Calculated properties

DFT (PBE) predicts that the (010) surface of magnesium beryllium oxide (MgBe3O4) in Cm, No. 8 (4.3 Å film) has an ionization potential (IP) of 5.74 eV.
DFT (PBEsol) predicts that scandium indium aluminum nitride (Sc2InAlN4) in P3m1, No. 156 has a length of lattice vector a of 3.448 angstrom and a unit-cell parameter c of 10.50 angstrom.
DFT (r2SCAN) gives the (11-20) surface of In3Al2AsSb4 in R3m, No. 160 (8.9 Å film) an electron affinity of 3.95 eV.
DFT (LDA) gives the (010) surface of intermetallic Ir5CoAl6 in Cmmm, No. 65 (6.4 Å film) (remark: doubtful: it includes the strain energy of another functional's geometry) a surface formation energy of 2.55 J/m2.
DFT (LDA) predicts that a sheet of InGaSe2 (remark: doubtful) has an electron affinity of 4.51 eV.
PBE0@PBE predicts that indium oxide (In2O3) in Pbcn, No. 60 has a calculated band gap of 3.16 eV. When In2O3 (cubic, Ia-3) is measured, the band gap is 2.6 eV (indirect, forbidden).
rVV10 gives Hf3TaSe7Te in P3m1, No. 156 a mean density of states in a window of roughly ±0.4 eV centred on EF of 0.289 states/eV per atom.
LAK predicts that a two-dimensional crystal of SnPtS2Se2 has an ionization potential (IP) of 5.80 eV.
DFT (PBEsol) gives the (11-20) surface of Ga5P2As3 in R3m, No. 160 (3.9 Å film) a calculated direct band gap of 1.817 eV. As measured, bulk GaAs0.6P0.4 (alloy, F-43m) has a band gap of 1.91 eV (300 K).
DFT (PBEsol) gives the (11-20) surface of Nb2CN in R-3m, No. 166 (4.7 Å film) a mean nearest-neighbour distance of 2.136 angstrom, a slab thickness d between the centres of the outermost atoms of 3.167 angstrom and a shortest interatomic distance of 2.075 angstrom.
SevenNet-0 (machine-learned potential) gives the (11-20) surface of Ga3AlP3As in R3m, No. 160 (5.8 Å film) a surface formation energy of 0.70 J/m2.
revPBE+D3(BJ) gives the (10-10) surface of In6SbAs2P3 in P31m, No. 157 (19.5 Å film) an ionization potential (IP) of 4.61 eV.
PBEsol+D3(BJ) gives a two-dimensional crystal of Al2TeSe (remark: doubtful) an electron affinity of 3.13 eV.
DFT (LDA) predicts that the (001) surface of intermetallic PdAu2 in Cmcm, No. 63 (10.3 Å film) (remark: doubtful) has a mean density of states in a window of roughly ±0.2 eV centred on EF of 0.347 states/eV per atom.
PW91 gives Ti3Co3GeSi2 in P-62m, No. 189 a mean density of states in a window of roughly ±0.4 eV centred on EF of 0.692 states/eV per atom.
DFT (r2SCAN) gives Sn on the In site in CuInSTe in I212121, No. 24 (25% Sn) a calculated electronic gap between occupied and empty levels of 0.000 eV.
HSE06@PBE gives the (110) surface of zinc-blende SnC in F-43m, No. 216 (3.6 Å film, hydrogen-capped) an electron affinity of 1.62 eV.
PBE+D3(BJ) gives a two-dimensional crystal of indium selenide (InSe) in R3m, No. 160 (3 layers) a me* of 0.14 m_e.
optB88-vdW predicts that vanadium tungsten silicide (VWSi4) in Cmmm, No. 65 (remark: doubtful: it includes the strain energy of another functional's geometry) has an E_f of -0.19 eV/atom.
DFT (LDA) predicts that Cs3RbPd2Bi2As2 in Amm2 has an average volume per atom of 33.8 A^3/atom.
DFT (PBE) gives indium aluminum arsenide (InAl2As3) in Imm2, No. 44 a length of lattice vector a of 4.151 angstrom, a unit-cell parameter b of 12.45 angstrom, a unit-cell parameter c of 5.875 angstrom, a mass density of 4.306 g/cm³, a mean nearest-neighbour distance of 2.505 angstrom and a shortest interatomic distance of 2.475 angstrom.
PBE+D3(BJ) predicts that a two-dimensional crystal of W2SeTe3 in Pm, No. 6 (3 layers) (remark: doubtful) has an E_vac − EF of 4.38 eV.
rVV10 gives Sn on the In site (next to 6 Sb) in indium antimonide (InSb) in Cmcm, No. 63 (1 in 12) (remark: doubtful: it includes the strain energy of another functional's geometry) a substitutional energy of 0.11 eV.
PET-OMAD-S (machine-learned potential) predicts that BaSrCl4 in P4/mmm has an average volume per atom of 29.6 A^3/atom.